Simulation summary

* Cd6S3Se2Te (R3m): MACE-MPA-0 (machine-learned potential) volume 29.3 Å^3/atom
* half-Heusler PtTbSb: r²SCAN volume 23.9 Å^3/atom
* ordered KTa0.75Nb0.25O3 (Im-3m), under biaxial strain of +1% in the (111) plane: HSE volume 12.8 Å^3/atom
* Mo3Pt5 (Pmm2): r²SCAN volume 15.3 Å^3/atom
* iodine trichloride (P-1): rev-vdW-DF2 volume 29.8 Å^3/atom; vs experimental value: volume = 30.47 Å³/atom (diffraction)
* NaHg (Pmma), at 4 GPa, started as Cmcm: LDA volume 20.0 Å^3/atom; vs experimental value: NaHg (Cmcm) at ambient pressure: volume = 25.26 Å³/atom (diffraction)
* ZrSPo (Pnma), uniaxial strain ∥ [100]: +2%: vdW-DF2 volume 32.3 Å^3/atom
* Hf2GaRbO6 (P4/mmm), pressure: 5 GPa: r²SCAN volume 14.0 Å^3/atom
* CsICl6 (R-3), -3% biaxial strain in the (0001) plane: GGA-PBEsol volume 28.6 Å^3/atom
* CoMn15 (Cmmm): r²SCAN (remark: doubtful) volume 13.5 Å^3/atom
* Ta11Cr (Cmmm), +2.4% biaxial strain in the (001) plane: GGA-PBEsol volume 17.5 Å^3/atom
* AlPtSr2 (R3m): MACE-MPA-0 (machine-learned potential) volume 34.0 Å^3/atom
* HfCe2O6 (P-3m1): GGA-PBEsol volume 12.3 Å^3/atom
* SnGaFe4Os2 (Amm2), under biaxial strain of +1.2% in the (010) plane: MACE-MPA-0 (machine-learned potential) volume 14.0 Å^3/atom
* IrFe4Ti5 (P4/mmm): r2SCAN+rVV10 (remark: doubtful) volume 13.5 Å^3/atom
* Bi2In2Au5Co (P3m1), pressure: 0.5 GPa: BEEF-vdW volume 23.2 Å^3/atom
* Hf4O (Pm-3m): r²SCAN volume 18.0 Å^3/atom
* tantala (Pmmn), uniaxial strain ∥ [100]: +1%: GGA-PBEsol volume 13.9 Å^3/atom; vs experimental value: unstrained Ta2O5 (Pmmm): volume = 12.73 Å³/atom (diffraction)
* InCdAsTe (R3m): SevenNet-0+D3(BJ) (machine-learned potential) volume 31.4 Å^3/atom
* Pd2Pt7 (P-62m): GGA-PBEsol volume 15.1 Å^3/atom
* W13Ta3 (Amm2), uniaxial strain ∥ [010]: -1%: PET-MAD-S 1.6 (machine-learned potential) volume 16.2 Å^3/atom
* SbNiF6 (R-3), pressure: 6 GPa: TM volume 11.6 Å^3/atom
* Ni3Pt2Pd3 (R3m), pressure: 16 GPa: GGA-PBEsol volume 12.6 Å^3/atom
* Ni2La3N6 (I4/mmm): GGA-PBEsol volume 12.9 Å^3/atom